compound  symmetry  case  experimental value  theory  remark  result
Y3AlO6  No. 8  -  -  r2SCAN  doubtful: it includes the strain energy of another functional's geometry  enthalpy of formation -3.53 eV atom⁻¹
wurtzite BeS  P63mc  -  -  PET-MAD-S 1.6 (machine-learned potential)  -  average volume per atom 14.5 Å³ per atom
Fe4SeTe3  No. 99  -4.5% uniaxial deformation along [100]  -  PBE+D3(BJ)  -  magnetic moment 1.00 μ_B/atom
Ru2PtNiSi4  No. 6  -  -  PBEsol  -  enthalpy of formation -0.67 eV atom⁻¹
CuSnO2  -  two-dimensional (2D) nanosheet, uniaxial Δa/a_0 = +2%, with a the shortest lattice vector  -  PET-MAD-S 1.6 (machine-learned potential)  -  ΔE vs. the undeformed cell 2.684 meV atom⁻¹; uniaxial membrane stress (negative in compression) 1.166 N/m
Mg5Zn3O8  R3m  -2.25% biaxial strain in the (0001) plane  -  PET-OMAD-S+D3(BJ) (machine-learned potential)  -  average volume per atom 9.0 Å³ per atom
In2S3 (indium sulfide)  No. 166  +2% uniaxial deformation along [1-100]  unstrained In2S3 (I41/amd): band gap = 2.1 eV  HSE06@PBE  -  theoretical E_gap 1.14 eV
CuGaOSe  No. 160  -  -  PBEsol  -  average volume per atom 16.1 Å³ per atom
S (sulfur)  No. 221  -  S (Fddd): volume = 25.32 Å³/atom (diffraction)  PET-OMat-S (machine-learned potential)  -  average volume per atom 17.2 Å³ per atom
In2AlP2As  I-4m2  -  -  LDA  -  enthalpy of formation -0.33 eV atom⁻¹
BiRuO3  No. 161  (0001)-plane biaxial strain: +1.6%  -  LDA  -  average volume per atom 11.8 Å³ per atom
Zr3VN4  No. 221  (001)-plane biaxial strain: +0.5%  -  RPBE  -  near-Fermi-level density of states (DOS, window half-width ≈ 0.4 eV) 0.257 states/eV per atom; maximum local spin moment 1.962 μ_B
NbPtSe4  P2/m  -  -  PBE+D3(BJ)  -  mass density 7.816 g cm⁻³; avg. NN distance r_NN 2.553 Å; a 5.662 Å; lattice parameter b 3.628 Å; lattice constant c 6.247 Å; interaxial angle β in the conventional cell 90.78 °
cinnabar-type mercury selenide  -  (0001)-plane biaxial strain: -1%  -  PBE+D3(BJ)  -  ΔE vs. the undeformed cell 0.700 meV atom⁻¹; average in-plane stress (σ_xx + σ_yy)/2 (tensile > 0) -0.421 GPa
GeSi2  Cm  +1.5% uniaxial strain along [001]  -  GFN1-xTB (tight binding)  doubtful: the gap is so narrow that the bands may be inverted  effective mass of electrons 0.31 m_e
CaSnTi2O6  No. 123  -  -  PBE  -  bulk modulus B_0 174 GPa